Calculated properties

tetragonal SnSi₃Ge₄ (space group P4̄m2, No. 115), -0.8% uniaxial strain along [001]; r2SCAN meta-GGA; effective mass of electrons: 0.29 m0
T2-Mo₅B₂Si; PET-OMAD-S (machine-learned potential); V/N: 12.4 A^3/atom [lab value: volume = 12.47 Å³/atom (diffraction)]
orthorhombic lead hafnium tin oxide (Pb₂HfSnO₆) (space group Pmm2, No. 25), +1% biaxial strain in the (010) plane; r2SCAN meta-GGA; energy relative to the unstrained structure: 2.047 meV/atom; mean in-plane normal stress in the tension-positive convention: 2.569 GPa
rock salt germanium monoselenide (space group Fm3̄m, No. 225); r2SCAN meta-GGA; aggregate compressional wave velocity V_P: 4.786 km s⁻¹; transverse elastic wave velocity in the polycrystal: 2.959 km s⁻¹; Θ_D (elastic): 345.9 K
trigonal platinum diantimonide (space group P3̄m1, No. 164); r2SCAN+rVV10; V/N: 23.6 A^3/atom [lab value: PtSb2 (Pa-3): volume = 22.28 Å³/atom (diffraction)]
monoclinic cadmium hafnate (space group C2/m, No. 12); r2SCAN meta-GGA; theoretical density: 8.290 g/cc; average distance from each atom to its closest neighbor: 2.060 Å; length of lattice vector a: 12.19 Å; b-axis length: 3.251 Å; c-axis lattice parameter: 7.173 Å; angle β between the conventional lattice vectors a and c: 107.1 deg
hexagonal tungsten molybdenum selenide (WMoSe₄) (space group P6̄m2, No. 187), +3% biaxial strain in the (0001) plane; PBE+D3(BJ); V/N: 20.7 A^3/atom
monoclinic YScSi₂O₇ (space group C2, No. 5), +3.6% biaxial strain in the (001) plane; DFT (PBEsol) (remark: doubtful: two programs disagree under PBEsol); hole effective mass (harmonic mean over directions): 2.158 m0
orthorhombic MgAl intermetallic (space group Imma, No. 74); DFT (PBEsol) (remark: doubtful); energy relative to the R3̄m ordering: -13.65 meV/atom
tetragonal sodium gallium telluride (NaGaTe₂) (space group I4/mcm, No. 140); DFT (PBEsol); E_f: -0.56 eV per atom
InAl2P2As (space group Imm2), on the lattice of GaAl2P2As; DFT (PBEsol) (remark: without LO-TO splitting); highest-frequency Γ mode without LO–TO splitting: 473 1/cm
tetragonal scandium niobate (space group P4̄m2, No. 115); DFT (PBEsol); V/N: 10.4 A^3/atom
tetragonal CaCr₄Zn₈ intermetallic (space group I4/mmm, No. 139); DFT (PBE); V/N: 16.0 A^3/atom
ZnCdIn4Se8 (space group C2); r2SCAN+rVV10 (remark: doubtful: it includes the strain energy of another functional's geometry); E_f: -0.72 eV per atom
In4GaN5 (space group R-3m); MACE-MPA-0 (machine-learned potential); G_VRH: 87.66 GPa; E_VRH: 225.7 GPa; c11: 299.5 GPa; c12: 133.0 GPa; c13: 99.55 GPa; c33: 330.8 GPa
cubic aluminum gallium nitride (Al₃GaN₄) (space group Pm3̄m, No. 221), at 9 GPa; r2SCAN+D3(BJ); calculated band gap: 2.82 eV [lab value: Al0.75Ga0.25N (alloy, wurtzite, P63mc): band gap = 5.25 eV (film, 300 K, deep-UV photoluminescence)]